{"formula": "Sn4Ge4SeSTe6", "sg": "Pm", "case": "-2% biaxial strain in the (001) plane", "xc": "PET-OMAD-S (machine-learned potential)", "strain-induced change in total energy [meV atom⁻¹]": 3.807, "average in-plane stress (tensile positive) [GPa]": -1.156}
{"formula": "tetragonal Mg5NiIn", "sg": "P4/mmm", "case": "+0.75% biaxial strain in the (001) plane", "xc": "HSE06 hybrid DFT", "density of states within about 0.2 eV of the Fermi energy [states/eV per atom]": 0.289}
{"formula": "monoclinic Mn3WO8", "sg": "P2", "xc": "r2SCAN meta-GGA", "remark": "not the ground state", "magnetization M [Bohr magnetons per atom]": 0.92}
{"formula": "tetragonal SrMnP", "sg": "P4/nmm", "case": "at 3 GPa", "xc": "GGA-PBEsol", "magnetization M [Bohr magnetons per atom]": 0.51}
{"formula": "Cu3AsS4", "sg": "Pmm2", "xc": "PET-OMat-S (machine-learned potential)", "energy per atom referenced to the I-42m atomic arrangement [meV atom⁻¹]": 64.70}
{"formula": "cubic LiLuNiSi", "sg": "F-43m", "xc": "EV93", "conduction-band effective mass [m_e]": 0.65}
{"formula": "rhombohedral Li3AsS3Te", "sg": "R3m", "xc": "MACE-MPA-0 (machine-learned potential)", "B_0 [GPa]": 12}
{"formula": "monoclinic Pd6NiIn2", "sg": "C2/m", "xc": "GGA-PBEsol", "volumetric mass density [g/cm³]": 11.26, "nearest-neighbor distance averaged over all atoms [Å]": 2.660, "lattice parameter a [Å]": 7.386, "unit cell dimension b [Å]": 4.575, "c [Å]": 8.136, "β (conventional cell) [deg]": 96.01}
{"formula": "tetragonal YC2", "sg": "I4/mmm", "case": "-2% uniaxial strain along [110]", "measured": "unstrained YC2 (I4/mmm): a = 3.661, c = 6.173 Å; unstrained YC2 (tetragonal, I4/mmm): density 4.53 g/cm³ (theoretical)", "xc": "r2SCAN meta-GGA", "lattice parameter a [Å]": 3.648, "c [Å]": 6.190, "volumetric mass density [g/cm³]": 4.553, "nearest-neighbor distance averaged over all atoms [Å]": 1.678, "minimum first-shell coordination distance d_min of Y [Å]": 2.448, "first-shell Y bond distance (max.) [Å]": 2.691}
{"formula": "trigonal P2Se3", "sg": "P-3m1", "xc": "rev-vdW-DF2", "remark": "without LO-TO splitting", "maximum zone-center phonon frequency (no LO-TO splitting) [cm^-1]": 357}
{"formula": "orthorhombic Si7C", "sg": "Pmm2", "xc": "r2SCAN meta-GGA", "average volume per atom [Å3/atom]": 17.3}
{"formula": "orthorhombic ScSi2", "sg": "Cmcm", "measured": "ScSi2 (P6/mmm): volume 15.02 Å³/atom (diffraction)", "xc": "PET-MAD-S 1.6 (machine-learned potential)", "average volume per atom [Å3/atom]": 17.0}